Simulation summary

Within r2SCAN+rVV10, Ba3AsP2 in P-62m is found to have a frequency of the lowest-lying optic mode at the zone centre of 61 cm⁻¹ and a maximum zone-center phonon frequency with LO-TO splitting of 362 cm⁻¹.
Within G0W0 from r2SCAN, CuPt-ordered GaAs0.5P0.5 is found to have a calculated Eg (G0W0) of 2.10 eV. In experiments on GaAs0.5P0.5 (alloy, F-43m), the band gap is 2.0 eV (300 K).
Within r2SCAN+rVV10, Zn3Al2Se6 in C2 is found to have a shear elastic modulus of 28 GPa and an E-modulus of 71 GPa.
Mn3TeO8 in P1 was studied in r2SCAN+U, where its ΔG_OH* equals 1.73 eV, its OER overpotential equals 0.93 V, its reaction Gibbs energy ΔG of the OH-to-O step equals 2.16 eV and its distance of the descriptor ΔG(*O) − ΔG(*OH) from 1.6 eV equals 0.56 eV.
A N interstitial (N_i) in La2ZnO4 in Pnma was studied in r²SCAN (remark: with one O atom pushed out of its site), where its interstitial nitrogen binding energy equals -2.80 eV and its relaxation volume Ω_rel of an interstitial nitrogen atom equals 1.1 Å³.
Within HSE06, Tm2Te5O13 in P-1 (remark: 4f levels left out) is found to have a calculated smallest direct band-gap energy Eg,dir of 4.29 eV and a calculated band gap including spin-orbit coupling of 4.12 eV.
Within HSE06, KAuO in I4/mmm is found to have a calculated Eg of 2.77 eV.
Ta4SiC2(10-11) in P6_3/mmc was studied in r²SCAN, where its surface energy per unit area equals 2.58 J m⁻².